| formula | space group | case | method | remark | result | experiment |
|---|---|---|---|---|---|---|
| BiTaO4 | Cmmm | - | HSEsol | - | calculated bandgap energy 2.8 eV | BiTaO4 (P-1): band gap = 2.77 eV (powder, UV-visible diffuse reflectance) |
| YH₂F | P4/mmm, no. 123 | - | DFT-PBEsol | - | enthalpy of formation -1.5 eV per atom | - |
| nickel niobium sulfide NiNbS₄ | P-6m2, no. 187 | +1.2% biaxial strain in the (0001) plane | DFT-PBE | - | DOS near EF (about ±0.2 eV) 0.527 states/eV per atom | - |
| monoclinic Nb₆C₅ | - | +1.2% uniaxial strain along [100] | DFT-PBE | - | atomic volume 12 A^3/atom | unstrained Nb6C5 (C2/m): volume = 12.00 Å³/atom (diffraction) |
| cadmium(II) chloride | R-3m, no. 166 | - | SCAN | doubtful: it includes the strain energy of another functional's geometry | enthalpy of formation -1.4 eV per atom | formation enthalpy = -93.6 kcal/mol (CdCl2 type, 298 K) |
| ordered CdS₀.₅Se₀.₅ | P-4m2, no. 115 | -3.6% biaxial strain in the (001) plane | DFT-PBE | - | hole eff. mass (directional harmonic avg.) 0.196 m_e; energy difference ΔE with respect to the unstrained lattice 11.25 meV/atom; mean in-plane stress σ∥ (positive = tensile) -1.793 GPa | - |
| TiTaAl6 | Cmmm | -1.5% biaxial strain in the (001) plane | EAM (force field) | doubtful: it relaxed to a cell whose proportions differ from the given one's by over 8% | energy difference ΔE with respect to the unstrained lattice 3.634 meV/atom; mean in-plane stress σ∥ (positive = tensile) -2.386 GPa | - |
| Ti-W-Al compound TiWAl₆ | C2/m, no. 12 | on the lattice of TiWGa6 | DFT-PBE | - | nearest-neighbor distance averaged over all atoms 2.678 angstrom; mean distance d_avg of the 12 nearest atoms from the Al site 2.812 angstrom | - |